First-principles data

FeCo₄Pd in Cm, no. 8 by EAM (force field) → S-wave velocity of the polycrystalline material 2.385 km/s, θD from elastic constants 350.3 K
theta-Al₂O₃ in C2/m, no. 12, (001) surface, t_film = 21.7 Å by DFT (LDA) → mean nearest-neighbour distance 1.766 angstrom, film thickness t from the outermost nuclear positions 20.68 angstrom, shortest interatomic distance 1.696 angstrom
Heusler MnCo₂Si by DFT-PBE → net magnetic moment μ 1.25 Bohr magnetons per atom [experimental value: saturation moment per atom 1.248 μB (L2_1 full Heusler, 100 K, SQUID magnetometry)]
BiSbS3 in Pnma, sheet, 2 layers by RPBE+D3 → electron affinity χ 3.87 eV